First-principles data

Q: What does DFT (PBEsol) give for O2Sn in P3_221?
A: The volume is 16.4 Å³/atom.
When O2Sn (P42/mnm) is measured, the volume is 11.91 Å³/atom (diffraction).

Q: What does r2SCAN+rVV10 give for trigonal Se in P3221 (-1% uniaxial strain along [0001]) (remark: doubtful: it relaxed to a cell whose proportions differ from the given one's by over 8%)?
A: The calculated smallest direct gap is 1.367 eV.
As measured, unstrained Se (P3221) has a smallest direct gap of 1.95 eV (at an unstated temperature).

Q: What does DFT (PBEsol) give for LaLuO6Sc2 in R3 (remark: doubtful)?
A: The calculated band gap is 4.08 eV.

Task: estimate the DFT (PBE) result for CsCl-type RuTi.
Answer: elastic constant C44 86.60 GPa, Poisson's ratio (Hill average) 0.287, longitudinal speed of sound in a polycrystal 6.530 km/s, transverse speed of sound in a polycrystal 3.569 km/s and elastic Debye temperature 484.9 K

Q: What does DFT-LDA give for a nanosheet of SeTeW?
A: The lowest optical phonon at the zone centre (negative if imaginary) is 141.4 cm⁻¹.

Q: What does revPBE give for Ge7Si in Amm2?
A: The calculated band gap is 0.00 eV.

Task: estimate the DFT (PBE) result for ScAlN2 in C2/m.
Answer: volume 10.1 Å³/atom

Task: estimate the DFT (PBEsol) result for HgS2Zn in Cm.
Answer: volume 22.2 Å³/atom

Task: estimate the PET-OMat-S (machine-learned potential) result for clinopyroxene CaMgO6Si2 (+0.75% uniaxial strain along [010]).
Answer: energy relative to the unstrained cell 0.253 meV/atom and uniaxial stress, positive in tension 0.964 GPa

Q: What does rVV10 give for CNi8O in P4/mmm (spins ferromagnetic)?
A: The magnetic moment is 0.22 μB/atom.

Task: estimate the DFT (PBEsol) result for C5Si4Sn in P3m1 (+1.5% biaxial strain in the (0001) plane, other dimensions held).
Answer: calculated band gap 0.91 eV

Q: What does DFT (PBEsol) give for Ca3PSb in Pmm2 (-2.25% biaxial strain in the (010) plane, other dimensions held)?
A: The lowest optical phonon at the zone centre (negative if imaginary) is 57.35 cm⁻¹.